{"compound": "AuAgNa2F8", "space_group": "Fmmm", "method": "r²SCAN", "density [g/cm^3]": 5.175, "mean nearest-neighbor separation [Å]": 2.010, "lattice constant a [Å]": 7.806, "lattice constant b [Å]": 7.923, "c lattice constant [Å]": 10.43, "average bond length from Ag to its 4 closest atoms [Å]": 1.928}
{"compound": "InMg2KSe2S2", "space_group": "Fmm2", "method": "evGW0@r²SCAN", "calculated band gap [eV]": 3.75}
{"compound": "GaPtCa2N", "space_group": "P4/mmm", "method": "HSE12+SOC", "cell volume per atom [Å³/atom]": 19.1}
{"compound": "GaBiSeO6", "space_group": "P312", "method": "PET-OMat-S (machine-learned potential)", "lowest zone-center optical phonon frequency (negative if imaginary) [1/cm]": 99.15}
{"compound": "ZrNbS3Te", "space_group": "P3m1", "method": "PBEsol+DMFT", "maximum dynamically screened moment of a d shell in the paramagnetic state [μ_B]": 0.283, "largest equal-time local magnetic moment of any d shell [μ_B]": 1.748, "m*/m_band": 1.170}
{"compound": "AgCoTe4", "space_group": "P2/m", "method": "GGA-PBEsol", "θD from the mean sound velocity [K]": 203.5}
{"compound": "hexagonal LiO", "space_group": "P63/mmc", "method": "BEEF-vdW", "calculated Eg^dir [eV]": 2.138, "experiment": "optical gap 3.0 eV (powder, 295 K, UV/Vis diffuse reflectance)"}
{"compound": "RbAlSi", "space_group": "P-6m2", "method": "HSE", "remark": "doubtful: it includes the strain energy of another functional's geometry", "heat of formation [eV per atom]": -0.02}
{"compound": "defect chalcopyrite Ga2MnS4", "method": "MGGAC", "net spin moment [μB per atom]": 0.71}
{"compound": "Zn3Hg2MgS6", "space_group": "P3m1", "system": "under 1 GPa pressure", "method": "PBEsol+U", "calculated band gap [eV]": 0.82}
{"compound": "anti-Ruddlesden-Popper Na4OI2", "method": "GGA-PBEsol", "static dielectric constant κ": 7.8}
{"compound": "CuIn", "space_group": "P6/mmm", "method": "r²SCAN+D3(BJ)-ATM", "DOS within ~0.2 eV of EF [states/eV per atom]": 0.312}
{"compound": "Ag2Pd3Ni5", "space_group": "C2", "method": "r²SCAN+rVV10", "DOS within ~0.4 eV of EF [states/eV per atom]": 0.812, "DOS spin polarization near EF [%]": -64.41, "largest local spin magnetic moment μ_spin [μ_B]": 0.914}
{"compound": "Sr4BaN2S2", "space_group": "C2/m", "method": "PBEsol0", "calculated band gap [eV]": 2.35}
{"compound": "Si5C", "space_group": "I-4m2", "system": "at the lattice parameters of Ge5C", "method": "optB88-vdW", "DOS within ~0.2 eV of EF [states/eV per atom]": 0.027}
{"compound": "Ru3As2", "space_group": "P-3m1", "method": "optB88-vdW", "cell volume per atom [Å³/atom]": 15.9}
{"compound": "NbAlO4", "space_group": "F-43m", "system": "at the lattice parameters of AlVO4", "method": "GW (G₀W₀@HSE06)", "calculated band gap [eV]": 7.83}
{"compound": "SnHfCa2O6", "space_group": "C2/m", "system": "at the lattice parameters of Sr2HfSnO6", "method": "r²SCAN", "calculated band gap [eV]": 4.38}
{"compound": "Ag2InSb", "space_group": "Pmmm", "method": "PBEsol+SOC", "calculated band gap [eV]": 0.00}
{"compound": "wurtzite BeTe", "space_group": "P63mc", "method": "PBEsol+D3(BJ)+SOC", "calculated Eg^dir [eV]": 2.345, "experiment": "BeTe (F-43m): smallest direct gap 4.1 eV (298 K)"}
{"compound": "Sn3FeTi2", "space_group": "Cmmm", "method": "r²SCAN", "remark": "not the ground state; doubtful; without LO-TO splitting", "highest-frequency Γ mode without LO–TO splitting [1/cm]": 286}
{"compound": "MgNiY2", "space_group": "P4/mmm", "method": "r²SCAN", "cell volume per atom [Å³/atom]": 23.5}
{"compound": "ZnBaGe", "space_group": "P63/mmc", "system": "+0.8% (0001) biaxial strain", "method": "HSEsol", "cell volume per atom [Å³/atom]": 27.2, "experiment": "unstrained ZnBaGe (P63/mmc): volume 27.68 Å³/atom (diffraction)"}
{"compound": "ZnCdSSe", "space_group": "P-4m2", "method": "evGW0@r²SCAN", "calculated band gap [eV]": 2.31, "experiment": "Cd0.5Zn0.5S0.5Se0.5 (wurtzite, P63mc): band gap 2.45 eV (film, 300 K, optical transmission)"}
{"compound": "TiW3", "space_group": "Ama2", "method": "HSE", "calculated band gap [eV]": 0.00}
{"compound": "CdScSe2", "space_group": "P4/mmm", "method": "GGA-PBEsol", "DOS within ~0.2 eV of EF [states/eV per atom]": 0.484, "average electron speed at the Fermi level [10⁵ m/s]": 5.614, "Voigt–Reuss–Hill shear modulus [GPa]": 25.40, "Hill-averaged Young's modulus [GPa]": 68.51, "elastic modulus C11 [GPa]": 122.6, "elastic modulus C12 [GPa]": 66.61}
{"compound": "BeHgGeS4", "space_group": "I-4", "method": "DFT-LDA", "me* [m_e]": 0.19}
{"compound": "MgCN2", "space_group": "P63/mmc", "method": "HSE06+BSE", "binding energy E_bind of the lowest momentum-direct exciton [eV]": 1.260, "real part of the complex refractive index at 589 nm with excitonic effects": 1.930}
{"compound": "BaIn2SnO6", "space_group": "R3", "method": "r²SCAN", "remark": "without LO-TO splitting", "highest-frequency Γ mode without LO–TO splitting [1/cm]": 658}
{"compound": "MgBe4S2Se3", "space_group": "Imm2", "method": "rVV10", "cell volume per atom [Å³/atom]": 18.0}
{"compound": "GaGeSb", "space_group": "P-3m1", "method": "r²SCAN", "calculated band gap [eV]": 0.00}
{"compound": "ZnSr2Ba", "space_group": "P4mm", "method": "MS2", "remark": "doubtful: it includes the strain energy of another functional's geometry", "heat of formation [eV per atom]": -0.05}